First-principles data

Pb2SO5 (space group C2/m) by DFT-r2SCAN → computed E_g^dir 3.709 eV
LiBO2 (space group P21/c), at 6 GPa by DFT-PBEsol (remark: doubtful) → computed E_g^dir 5.932 eV [observed: LiBO2 (P21/c) at ambient pressure: optical gap = 7.56 eV (vacuum-UV transmission cutoff)]
alpha-BiB3O6 (space group C2), -2.4% uniaxial strain along [001] by DFT-r2SCAN → computed E_g^dir 4.950 eV
trigonal In4GaAlAs6 (space group P3m1, no. 156), +2.4% biaxial strain in the (0001) plane, other dimensions held by DFT-PBE (remark: doubtful: the gap is so narrow that the bands may be crossed or inverted) → computed E_g^dir 0.023 eV
γ-Si3N4 (space group Fd-3m) by GLLB-SC → computed E_g^dir 5.889 eV [observed: band gap = 5.05 eV (γ, spinel)]
SbGaSe2Te, sheet, +0.5% biaxial strain in its plane by DFT-r2SCAN → computed E_g^dir 1.062 eV
Ge4SnSiN8 (space group R3m), +0.5% biaxial strain in the (0001) plane by HSE06+D3(BJ) → computed E_g^dir 2.780 eV
orthorhombic SnTiO3 (space group Amm2, no. 38), at 2.5 GPa by DFT-r2SCAN → computed E_g^dir 2.048 eV